Zn₄SeTe₃ in No. 121 by DFT (PBEsol) (remark: without LO-TO splitting) -> highest phonon wavenumber at q = 0 (without LO–TO splitting) 203 1/cm
MgTiIrTl in No. 216 by DFT (PBEsol) (remark: without LO-TO splitting) -> highest phonon wavenumber at q = 0 (without LO–TO splitting) 296 1/cm
SiC in No. 136 by PET-OMAD-S+D3(BJ) (machine-learned potential) (remark: without LO-TO splitting) -> highest phonon wavenumber at q = 0 (without LO–TO splitting) 918 1/cm; vs measured: SiC (3C (zinc blende), F-43m): highest zone-centre phonon 797.5 cm⁻¹ (292 K, FTIR reflectance)
rhombohedral S in No. 148, at 2 gigapascals by r²SCAN+D3(BJ) (remark: without LO-TO splitting) -> highest phonon wavenumber at q = 0 (without LO–TO splitting) 472 1/cm; vs measured: S (R-3) at ambient pressure: highest zone-centre phonon 471 cm⁻¹ (183 K, Raman)
SnAgSb in P4/nmm by PET-OMat-S (machine-learned potential) (remark: without LO-TO splitting) -> highest phonon wavenumber at q = 0 (without LO–TO splitting) 97 1/cm
KNaZn₂Bi₂ in No. 99 by hybrid DFT (HSE06) (remark: without LO-TO splitting) -> highest phonon wavenumber at q = 0 (without LO–TO splitting) 170 1/cm
CsAuMgTe₂ in No. 67, ε_biax = -1.5% in the (010) plane by hybrid DFT (HSE06) (remark: without LO-TO splitting) -> highest phonon wavenumber at q = 0 (without LO–TO splitting) 285 1/cm
Sc3InGaN5 in R3m by DFT (PBEsol) (remark: without LO-TO splitting) -> highest phonon wavenumber at q = 0 (without LO–TO splitting) 642 1/cm
InGa₃Te₃S in No. 156, +2% biaxial strain in (0001), no Poisson relaxation by r²SCAN+D3(BJ) (remark: without LO-TO splitting) -> highest phonon wavenumber at q = 0 (without LO–TO splitting) 284 1/cm
tetragonal scheelite BiVO₄ in No. 88 by DFT (r2SCAN) (remark: without LO-TO splitting) -> highest phonon wavenumber at q = 0 (without LO–TO splitting) 825 1/cm; vs measured: BiVO4 (monoclinic scheelite (clinobisvanite), C2/c): highest zone-centre phonon 826 cm⁻¹ (powder, Raman spectroscopy)
SrGa4O7 in C2/c by DFT (PBEsol) (remark: without LO-TO splitting) -> highest phonon wavenumber at q = 0 (without LO–TO splitting) 800 1/cm
NbAl₄ in No. 166 by hybrid DFT (HSE06) (remark: without LO-TO splitting) -> highest phonon wavenumber at q = 0 (without LO–TO splitting) 360 1/cm
NbRuSi in No. 129 by hybrid DFT (HSE06) (remark: without LO-TO splitting) -> highest phonon wavenumber at q = 0 (without LO–TO splitting) 378 1/cm
InGa₂AlSb₄ in No. 82, +3% [110] uniaxial strain, lateral dimensions fixed by DFT (r2SCAN) (remark: without LO-TO splitting) -> highest phonon wavenumber at q = 0 (without LO–TO splitting) 291 1/cm
LiTaF₆ in No. 225 by DFT (r2SCAN) (remark: without LO-TO splitting) -> highest phonon wavenumber at q = 0 (without LO–TO splitting) 714 1/cm
PdCdF₆ in No. 148 by DFT (PBEsol) (remark: without LO-TO splitting) -> highest phonon wavenumber at q = 0 (without LO–TO splitting) 574 1/cm